Calculated properties

At the LDA level, CuAlSSe (R3m) shows a formation energy of -0.71 eV per atom.

At the SCAN level, SnGeSi (Pmm2) (+1.5% uniaxial strain along [001]) shows a volume of 25.7 Å³/atom.

According to PBE0@PBE, t-HfO2 (at p = 2 GPa) has a calculated direct band gap of 7.301 eV. As measured, HfO2 (monoclinic, P21/c) at ambient pressure has a smallest direct gap of 5.61 eV (powder, 300 K, diffuse reflectance).

According to PET-OMat-S (machine-learned potential), Hf3RuN4 (R-3m) has a formation energy of -1.28 eV per atom.

According to PBE, an ultrathin sheet of CrGeTe3 (under an in-plane biaxial strain of +2.4%) has a conduction band minimum below the vacuum level of 4.61 eV.

According to PBEsol, NbTi2VS8 (P2/m) has a magnetic moment of 0.09 μB/atom.

According to PBEsol, Ti2PdNiSi4 (Pm) (at p = 3 GPa) has an a-axis length of 4.709 angstrom, a cell parameter along the b axis of 3.692 angstrom, a lattice parameter c of 6.245 angstrom, a crystal density of 5.713 g/cm^3, a mean NN distance of 2.392 angstrom and a shortest Si–neighbor distance in the first coordination shell of 2.347 angstrom.

According to AM05, 15R-SiC ((0001) biaxial strain, ε = +0.5%) has an electron effective mass of 0.34 m_e. When unstrained SiC (15R, R3m) is measured, the electron mass is 1 m_e.

According to PBE, BaPbTi2O6 (I4mm) ((110) biaxial strain, ε = -1%) has an a-axis length of 5.497 angstrom, a lattice parameter c of 9.194 angstrom, a crystal density of 6.410 g/cm^3, a mean NN distance of 2.021 angstrom, a shortest Pb–neighbor distance in the first coordination shell of 2.465 angstrom and a longest Pb–neighbour distance in the first coordination sphere of 2.495 angstrom.

According to PBE+D3(BJ), WZrSSe3 (P3m1) has a formation energy of -0.91 eV per atom.

At the r²SCAN level, an ultrathin sheet of Sb2Te3 shows a conduction band minimum below the vacuum level of 4.25 eV.

According to PBEsol, SnSiC2 (P-4m2) ((110) biaxial strain, ε = -1.5%) has a lowest ω_opt(Γ) (< 0 if imaginary) of 231.9 cm^-1.